Calculated properties

With GGA-PBEsol, we obtain for Cu12Zn3Sn (P4/mmm) a cell volume per atom of 12.3 Å³ per atom.
Calculations on Zn8S6TeSe (Pm) with Stillinger-Weber (force field) yield a cell volume per atom of 21.4 Å³ per atom.
Experiment gives unstrained SiO2 (P6222) a volume of 13.23 Å³/atom (diffraction). With non-SCC DFTB (tight binding), we obtain for SiO2 (P6222) (-0.8% uniaxial strain parallel to [0001]) a cell volume per atom of 13.0 Å³ per atom.
In experiments on WN (P-6m2), the volume is 10.23 Å³/atom (diffraction). With AM05, we obtain for WN (P63/mmc) a cell volume per atom of 10.0 Å³ per atom.
Calculations on Ta4TiV3Fe4 (P2/m) with r²SCAN yield a cell volume per atom of 13.9 Å³ per atom.
With r2SCAN+D3(BJ), we obtain for TiBrI2 (Ama2) (+2% uniaxial strain along [010]) a cell volume per atom of 34.9 Å³ per atom.
Calculations on MnHg3Se4 (P-43m) (ferromagnetically ordered) with MS-PBEl yield a cell volume per atom of 28.7 Å³ per atom.
Calculations on Mn2FeCo (Imm2) with GGA-PBEsol yield a cell volume per atom of 10.7 Å³ per atom.
Calculations on CrAl (P4/nmm) with SCAN+rVV10 yield a cell volume per atom of 12.7 Å³ per atom.
Calculations on CaPdO3 (P63/mmc) (at 4 GPa) with HSE yield a cell volume per atom of 12.2 Å³ per atom.
With HSE12s, we obtain for BeNi2Si (P4/mmm) a cell volume per atom of 9.7 Å³ per atom.
Experimentally, PbO2 (P42/mnm) has a volume of 13.87 Å³/atom (diffraction). Calculations on β-PbO2 with GGA-PBEsol yield a cell volume per atom of 14.2 Å³ per atom.
Calculations on CdHg3ZnSe5 (Imm2) with r²SCAN yield a cell volume per atom of 28.0 Å³ per atom.
Calculations on Sc5Co4Pd (P4/mmm) (-3% (001) biaxial strain) with r²SCAN yield a cell volume per atom of 15.0 Å³ per atom.
With PET-OMat-S (machine-learned potential), we obtain for IrCuAl2 (Cmme) a cell volume per atom of 13.6 Å³ per atom.
With r²SCAN, we obtain for Ir21B6Sn2 (Fm-3m) a cell volume per atom of 13.1 Å³ per atom.
Calculations on CaYB2S6 (R-3) (at 1 GPa) with CHGNet 0.3.0 (machine-learned potential) yield a cell volume per atom of 22.1 Å³ per atom.
Calculations on L12 TiAl3 (Pm-3m) (+1.5% biaxial strain in the (001) plane) with r²SCAN yield a cell volume per atom of 15.8 Å³ per atom.
With WC, we obtain for TiZr3S6Se2 (R-3m) a cell volume per atom of 22.4 Å³ per atom.
With GGA-PBEsol, we obtain for GeSiC3 (Imm2) (at 5 GPa) a cell volume per atom of 9.7 Å³ per atom.
Calculations on SrTl2MoWO8 (R3m) with PET-OMAD-S (machine-learned potential) yield a cell volume per atom of 17.2 Å³ per atom.
With r²SCAN, we obtain for SnSiGeO6 (P1) (+0.8% (010) biaxial strain) a cell volume per atom of 14.5 Å³ per atom.
Calculations on MgNi2Te3 (P6322) (+0.8% biaxial strain in the (0001) plane) with GGA-PBEsol yield a cell volume per atom of 20.3 Å³ per atom.
Calculations on Mo2In2C (P63/mmc) with PET-OMat-S (machine-learned potential) yield a cell volume per atom of 16.8 Å³ per atom.
In experiments on unstrained PtSn2 (Fm-3m), the volume is 22.25 Å³/atom (diffraction). Calculations on fluorite-type PtSn2 (Fm-3m) (-1.5% biaxial strain in the (111) plane) with MS1 yield a cell volume per atom of 22.0 Å³ per atom.
Calculations on NiIn2O4 (Fd-3m) (treated as non-magnetic) with GGA-PBEsol yield a cell volume per atom of 12.5 Å³ per atom.
With HISS, we obtain for HfTi3C2N2 (R-3m) a cell volume per atom of 10.2 Å³ per atom.
With N12, we obtain for CdSc2Zr (P4/mmm) (+2.25% (001) biaxial strain) a cell volume per atom of 22.6 Å³ per atom.
With HSE, we obtain for Sc2Se2Te (Immm) a cell volume per atom of 27.0 Å³ per atom.
Calculations on BiTlF6 (Fm-3m) (+1.2% uniaxial strain parallel to [001]) with PET-OMat-S (machine-learned potential) yield a cell volume per atom of 22.5 Å³ per atom.
With GGA-PBEsol, we obtain for Ti2W5 (C2/m) (+0.8% uniaxial strain parallel to [010]) a cell volume per atom of 15.7 Å³ per atom.
With HSE, we obtain for TlUF6 (R-3) a cell volume per atom of 19.0 Å³ per atom.